First-principles data

C10H24Cu2N4O8 [P-1], P = 1 GPa
functional: SCAN+rVV10
remark: not the ground state
largest spin moment on one atom: 0.635 μB

Pu4SeS3 [Pm-3m], +2.4% biaxial strain in the (001) plane, other dimensions held
functional: HSEsol
largest spin moment on one atom: 5.165 μB

In2CuCrS4 [Amm2]
functional: HSE06
net magnetic moment: 0.6 μB per atom

TiTa2Fe3 [P4/mmm]
functional: MACE-MPA-0 (machine-learned potential)
bulk modulus: 196 GPa

Al4GaNP4 [Imm2], +2% uniaxial strain along [001], other dimensions held
functional: TASK
hole mass (harmonic mean over directions): 0.433 m_e

BAl4N2P3 [I-4m2]
functional: LDA
calculated band gap: 0.0 eV

C2ZnN2Se2 [P21/c]
functional: r2SCAN+D3(BJ)
formation energy: 0.2 eV per atom

Ta4CoRh [F-43m]
functional: LDA
remark: not the ground state; doubtful
density of states within about 0.2 eV of the Fermi level: 0.635 states/eV per atom

SnW3S3Se5 [P3m1]
functional: r2SCAN+D3(BJ)
formation energy: -0.5 eV per atom

FePd3 [P4/mmm]
functional: OFR2
calculated band gap: 0.0 eV
lab value: FePd3 (Pm-3m): band gap 0 eV (a metal, no gap)

CoNiAuAgSn4 [Cm]
functional: HISS
calculated band gap: 0.0 eV

Fe2CoPd8 [C2/m]
functional: PBEsol+DMFT
largest lasting moment of a d shell in the paramagnet: 2.958 μB
largest instantaneous moment of a d shell: 3.074 μB

Ba2Au6MgTl5 [Pm]
functional: r²SCAN
mean distance from the Mg site to its 4 nearest neighbours: 2.789 Å

C4H6N6S3 [C2/c]
functional: PBE0
calculated smallest direct gap: 3.522 eV

Zr2WC2 [P4/mbm]
functional: r²SCAN
volume: 13 Å³ per atom

Ca2MnI6 [P-31m], P = 1 GPa
functional: PBEsol+SOC
largest spin moment on one atom: 4.352 μB
largest orbital moment on one atom, in size: 0.025 μB

ScAgMo2O8 [P-3m1]
functional: PET-MAD-S 1.6+D3(BJ) (machine-learned potential)
remark: without LO-TO splitting
highest zone-center phonon frequency: 951 cm⁻¹

AuIn3As2S2 [P-4m2]
functional: LDA
remark: without LO-TO splitting
highest zone-center phonon frequency: 289 cm⁻¹

bismuthinite (Bi2S3) [Pnma]
functional: rev-vdW-DF2
volume: 25 Å³ per atom
lab value: volume 24.91 Å³/atom (diffraction)

cubic perovskite RbPbCl3
functional: r²SCAN
formation energy: -1.7 eV per atom

Hf4PbC2Se [P-6m2]
functional: PBEsol
volume: 17 Å³ per atom

ordered Hg0.25Zn0.75S0.5Se0.5 [R3m], under biaxial strain of +1% in the (0001) plane
functional: r²SCAN
energy relative to the unstrained cell: 1.592 meV/atom
mean in-plane stress, positive in tension: 1.181 GPa

FrNa2LiCu2P2 [C2/m], at 4 GPa
functional: PBEsol
calculated smallest direct gap: 0.227 eV

Ti2FeIr2PdTl2 [P-4m2]
functional: PBEsol
formation energy: -0.2 eV per atom

Mg2LaNi [Cmcm]
functional: PBEsol
volume: 22 Å³ per atom
lab value: volume 22.75 Å³/atom (diffraction)

FePt4AgGa2 [P4/mmm]
functional: PBEsol+DMFT
remark: not the ground state
calculated band gap: 0.0 eV

BiTeF [P63mc]
functional: HSE06+D3(BJ)
mean electron effective mass: 0.27 electron masses

VMo2 [P-3m1]
functional: WC
density of states within about 0.2 eV of the Fermi level: 0.574 states/eV per atom
mean Fermi velocity: 6.208 10⁵ m/s

ordered Sr0.25Ca0.75Po [Pm-3m], under biaxial strain of +1.5% in the (110) plane
functional: LDA
onset of strong absorption (10 per μm): 2.328 eV
reflectance at 589 nm: 31.61 %
refractive index at 589 nm: 3.540
extinction coefficient at 589 nm: 0.303
refractive index at 193 nm: 1.013
extinction coefficient at 193 nm: 2.025

Zr5Ni2Pd [P-4m2]
functional: r²SCAN
density: 7.720 g/cm³
mean distance to the nearest neighbour: 2.681 Å
lattice constant a: 5.289 Å
lattice constant c: 5.227 Å
mean distance from the Pd site to its 2 nearest neighbours: 2.614 Å

PtAu2AgIn2 [R3m]
functional: PBEsol
volume: 21 Å³ per atom

Pt3PdIn2 [P4/mmm]
functional: PBEsol
remark: doubtful: the cell is unstable against strain in DFT
shear modulus (Hill average): 34.53 GPa
Young's modulus (Hill average): 97.63 GPa
elastic constant C11: 199.8 GPa
elastic constant C12: 177.2 GPa
elastic constant C13: 180.7 GPa
elastic constant C33: 225.8 GPa